Simulation summary

* Zr2RuRh (space group #38): rVV10 density of states within about 0.4 eV of the Fermi level 0.529 states/eV per atom
* gadolinium nickelate (space group #167): PBEsol spin polarisation near the Fermi level -12.48 %, largest spin moment on one atom 6.859 μB
* Pd2Au8Ag (space group #12): HISS theoretical band gap 0.00 eV
* RhPt3Sb8 (space group #148), (0001) surface plane, 11.1 Å thick layer: r2SCAN density of states within about 0.2 eV of the Fermi level 0.437 states/eV per atom
* Pt6Ni5Al (space group #12), (100) surface plane, 19.4 Å thick layer: PBEsol surface energy 1.94 J/m2
* Zr2Pt3Se10 (space group #12), sheet, 1L: HSE06+D3(BJ) electron affinity 4.41 eV
* YAsO (space group #44), (100) surface plane, 5.9 Å thick layer: SevenNet-l3i5 (machine-learned potential) (remark: doubtful: the cell's symmetry or starting geometry may have kept it from a lower structure) surface energy 0.96 J/m2
* selenium (space group #221), (111) surface plane, 16.1 Å thick layer: LDA surface energy 0.67 J/m2; vs expt.: Se (P3121): mean surface energy = 0.291 J/m² (sessile drop)
* CuAu-type copper indium sulfide, Br at the S position (Br_S), substituted fraction x = 1/16: r2SCAN lattice constant a 3.983 Å, lattice constant c 5.508 Å, mean distance from the doped site to its 4 nearest neighbours 2.820 Å, change in volume per atom 2.976 %
* copper metasilicate (space group #51), Sb at the Cu position (Sb_Cu), substituted fraction x = 1/8: HSE06 (remark: not the ground state; doubtful: the run may have ended in a false, metastable or unconverged electronic or spin state) theoretical widest gap near the Fermi level 2.585 eV, theoretical gap between filled and empty levels 0.141 eV; vs expt.: undoped CuSiO3 (dehydrated dioptase, R-3): band gap = 3.52 eV (powder, 300 K, UV-VIS reflectance)
* ordered Hg0.5Zn0.5S (space group #26): Stillinger-Weber (force field) (remark: without LO-TO splitting) highest zone-center phonon frequency 444 cm-1
* M'-lutetium tantalate, Cd at the Lu position (Cd_Lu), substituted fraction x = 1/4: PBEsol substitution energy 8.53 eV
* Y8BTe4S3 (space group R-3m): LDA density of states within about 0.4 eV of the Fermi level 0.336 states/eV per atom
* Ca2CuFeO3S (space group P4/nmm), (100) surface, 5.6 Å film: HISS largest spin moment on one atom 3.987 μB
* Y2Ni4GeSb3 (space group #21), Pd at the Ni position (Pd_Ni) (site 2 of 3), substituted fraction x = 1/12: LDA density of states within about 0.4 eV of the Fermi level 0.450 states/eV per atom
* delafossite silver aluminate (space group #166), Ta at the Ag position (Ta_Ag), substituted fraction x = 1/7: HISS (remark: doubtful: differences from other cells or methods may come from unequal k-meshes, smearings or other settings) largest spin moment on one atom 0.732 μB
* CaHgO2 (space group #166), (11-20) surface plane, 7.1 Å thick layer: PBEsol electron affinity 2.54 eV
* MgRh2NiN (space group P4/mmm), neutral Ni vacancy, 30-atom cell: PBEsol density of states within about 0.4 eV of the Fermi level 0.685 states/eV per atom
* actinium oxybromide (space group #129), (100) surface plane, 10.7 Å thick layer: r2SCAN+D3(BJ)-ATM ionization energy 5.53 eV
* Cs2KMoBr4Cl2 (space group #139): revTPSS mean electron effective mass 1.88 m_e
* CdZnO2 (space group Pna21), (010) surface, 3.4 Å film: HSE06 surface energy 0.78 J/m2
* Ga5AlN5As (space group #143): HSE06 elastic constant C13 82.65 GPa, elastic constant C33 341.7 GPa, elastic constant C44 82.51 GPa, Poisson's ratio (Hill average) 0.257, Vickers hardness (empirical estimate) 14.49 GPa
* NbW2MoS8 (space group #25), neutral W vacancy (V_W) (site 1 of 2), 24-atom supercell: r2SCAN+D3(BJ) mean outward shift of the defect site's first shell of neighbours 0.041 Å, largest shift of a host atom 0.116 Å
* ZrIrP (space group #189), (10-10) surface plane, 22.1 Å thick layer: rev-vdW-DF2 work function 3.55 eV
* Zr4AlFe15Au4 (space group #160): PBEsol density of states within about 0.4 eV of the Fermi level 0.891 states/eV per atom, spin polarisation near the Fermi level -31.79 %, largest spin moment on one atom 1.982 μB
* Pb3Hf2SnO9 (space group #156), Au at the Pb position (Au_Pb) (site 3 of 3), substituted fraction x = 1/9: PET-OMat-S (machine-learned potential) substitution energy 3.88 eV
* Ti5NbCN5 (space group P3m1), neutral N-on-C antisite, 48-atom cell, from the pure elements: r2SCAN+D3(BJ) (remark: doubtful: the cells may differ in a second way, such as a distortion that only some of them made, so their differences needn't come from the stated change) formation energy -1.92 eV
* ordered PdIn0.5Ga0.5 (space group #123): PBEsol elastic constant C13 123.0 GPa, elastic constant C33 180.1 GPa, elastic constant C44 47.85 GPa, Poisson's ratio (Hill average) 0.382, longitudinal speed of sound in a polycrystal 4.288 km/s, transverse speed of sound in a polycrystal 1.877 km/s
* Mn4Cr3Ru (space group Pmmm): OFR2 (remark: doubtful) volume 12.3 Å³/atom
* Ta2W3C5 (space group #187), neutral W vacancy (V_W) (site 2 of 2), 40-atom supercell: HSE06 density of states within about 0.4 eV of the Fermi level 0.326 states/eV per atom
* La3Ga4Cl (space group #140): HSE06 density of states within about 0.4 eV of the Fermi level 0.279 states/eV per atom
* HfZr3 (space group Pmm2), neutral Hf-on-Zr antisite (site 2 of 3), 32-atom cell: r2SCAN density of states within about 0.4 eV of the Fermi level 0.964 states/eV per atom